Calculated properties

YIn2N3 (Immm, No. 71) by rev-vdW-DF2 => calculated bandgap 0.22 eV
SnGeSe2 (Pmc2_1, No. 26), 2D sheet, 1 layer by rev-vdW-DF2 (remark: doubtful) => cleavage energy 0.51 J m-2
CrVS4 (P-6m2), neutral Cr-on-V antisite, 24-atom cell by PBE+D3(BJ) => density of electronic states g(E) within roughly 0.4 eV on either side of the Fermi level 0.358 states/eV per atom, spin polarisation in the vicinity of the Fermi level -2.62 %, largest single-site spin moment (m_max) 0.241 Bohr magnetons
YScTa2O8 (P2, No. 3), neutral O vacancy (V_O) (next to 1 Sc, 1 Ta and 1 Y), 24-atom cell, from the pure elements by PBE => defect formation energy 6.71 eV
Zr4WC5 (R-3m, No. 166), neutral Zr interstitial (Zr_i), 30-atom cell by PBE => density of electronic states g(E) within roughly 0.4 eV on either side of the Fermi level 0.282 states/eV per atom
Ga8AlInAs10 (P-4) by GFN1-xTB (tight binding) => V/N 23.9 Å³ per atom
In6Se5S (Cm), sheet, 2 layers by LAK (remark: doubtful) => IP 5.98 eV
Ga3AlO6 (Cm, No. 8), neutral O vacancy (V_O) (site 4 of 6), 30-atom cell by HSE06@PBE => calculated widest DOS gap near the Fermi level EF 3.349 eV, calculated E_gap (HOMO-LUMO) 3.349 eV [measured: Al0.5Ga1.5O3 (alloy, monoclinic beta, C2/m): band gap = 5.15 eV (film, XPS energy loss onset)]
ZnIn3Al6 (P1, No. 1) by PBEsol (remark: doubtful: the cell and its end members may not have kept one structure) => formation energy referenced to the C2/m phases of Zn2Al3 and In2Al3 12.76 meV per atom
WMoS2Te2 (P3m1, No. 156), S-site N (N_S) (next to 3 Mo), 1 in 8 by rev-vdW-DF2 => unit-cell edge length a 3.338 angstrom, c-axis length 13.26 angstrom, mean distance between the dopant and its 3 nearest neighbours 2.001 angstrom, change in average atomic volume -0.865 %
A-type scandium oxide (0001), 5.5 Å film by r2SCAN => calculated bandgap 4.45 eV [measured: bulk Sc2O3 (Ia-3): band gap = 6.3 eV]
CdHgAsI (R3m, No. 160), neutral I vacancy (V_I), 28-atom cell, from the pure elements by PBE => defect formation energy 2.00 eV
alpha-cristobalite germanium dioxide (001) (P4_12_12, No. 92), 7.2 Å film by PBEsol => specific surface energy 1.55 J m-2
Ag2Se (P212121), (100) surface, 6.7 Å film by revPBE (remark: doubtful: it includes the strain energy of another functional's geometry) => specific surface energy 0.14 J m-2
Fe3Co2 (001) (I4/mmm, No. 139), 14.1 Å film by PBEsol => net magnetization 2.34 μ_B/atom
dinickel boride (Ni2B) (I4/mcm, No. 140), neutral B vacancy (V_B), 24-atom cell by PBE => density of electronic states g(E) within roughly 0.4 eV on either side of the Fermi level 0.747 states/eV per atom